First-principles data

compound  space group  case  measured  theory  remark  result
K$_2$GeBr$_4$  #12  -  -  LDA  -  calculated band gap 2.15 eV
Pd$_5$Mg  #189  -  -  r2SCAN  -  volume per atom 15.1 Å³ per atom
CuLa$_2$N$_2$  #139  -  -  optB86b-vdW  -  ΔH$_f$ -1.18 eV per atom
YCd  R-3m  -  -  PBEsol  -  average DOS within approximately ±0.4 eV of the Fermi level 0.961 states/eV per atom; shear modulus (VRH average) 30.08 GPa; Young's modulus (Voigt–Reuss–Hill average) 78.04 GPa; elastic stiffness coefficient c$_{11}$ 115.6 GPa; elastic stiffness coefficient c$_{12}$ 43.63 GPa; elastic stiffness coefficient c$_{13}$ 33.15 GPa
Zn$_3$SSe$_2$  #119  (001) plane strained biaxially by +1.6%  -  GW (G0W0@r2SCAN)  -  calculated minimum direct band gap 2.711 eV
AlBN$_2$  #160  pressure: 4.5 GPa  -  HSE06  -  calculated minimum direct band gap 5.475 eV
RbCdP  #194  -  -  PBEsol  -  K$_0$ 33 GPa
MgZn$_2$Te$_3$  #36  -  -  MACE-MPA-0 (machine-learned potential)  -  volume per atom 31.5 Å³ per atom
HgZn$_2$SeTe$_2$  #44  -  -  TASK  -  calculated band gap 1.25 eV
MoGaOCl$_4$  #5  -  -  rVV10  -  lattice constant a 11.91 angstrom; lattice parameter b 4.005 angstrom; lattice constant c 7.099 angstrom; mass density 3.345 g/cm³; ⟨d$_{NN}$⟩ 2.276 angstrom; lattice angle β of the conventional cell 108.5 deg
IrNiIn$_4$  #123  -  -  PET-OMat-S (machine-learned potential)  -  volume per atom 21.2 Å³ per atom
Nb4AuZnC2  P-6m2  -  -  r2SCAN  -  ΔH$_f$ -0.48 eV per atom
V$_6$CuPd  #200  -  -  PBEsol  without LO-TO splitting  highest Γ-point phonon frequency 284 1/cm
Zn$_2$ScAl$_3$O$_8$  #166  in the unit cell of Zn$_2$ScGa$_3$O$_8$  -  DSH  -  calculated band gap 6.49 eV
AgAlCl$_4$  #82  -  -  SG4  -  static dielectric constant ε$_0$ 4.7
TiGe  #123  -  -  PET-MAD-S 1.6 (machine-learned potential)  -  volume per atom 15.6 Å³ per atom
Cs$_5$AuS$_2$Se  #123  -  -  r2SCAN+D4  -  volume per atom 52.0 Å³ per atom
KAuO$_2$  #63  -  KAuO2 (Pmmm): volume 15.75 Å³/atom (diffraction)  r2SCAN  -  volume per atom 19.1 Å³ per atom
TiPdGe  #189  (0001) plane strained biaxially by +2.4%  unstrained TiPdGe (P-62m): volume 15.52 Å³/atom (293 K, diffraction)  r2SCAN  -  volume per atom 15.8 Å³ per atom
W$_4$Nb$_3$Mo  #8  (001) plane strained biaxially by -0.75%  -  r2SCAN  without LO-TO splitting  highest Γ-point phonon frequency 286 1/cm
Cs$_4$Au$_2$BiSb  #38  -  -  r2SCAN  -  ΔH$_f$ -0.60 eV per atom
LuSbO4  C2/m  -  -  SCAN+rVV10  -  m$_e$* 0.49 m0
AuIn3P2Te2  P-4m2  -  -  LDA  -  lowest zone-center optical phonon frequency (negative if imaginary) 19.05 1/cm
MgAl2Si2  P-3m1  -  -  PET-MAD-S 1.6 (machine-learned potential)  -  ΔH$_f$ -0.02 eV per atom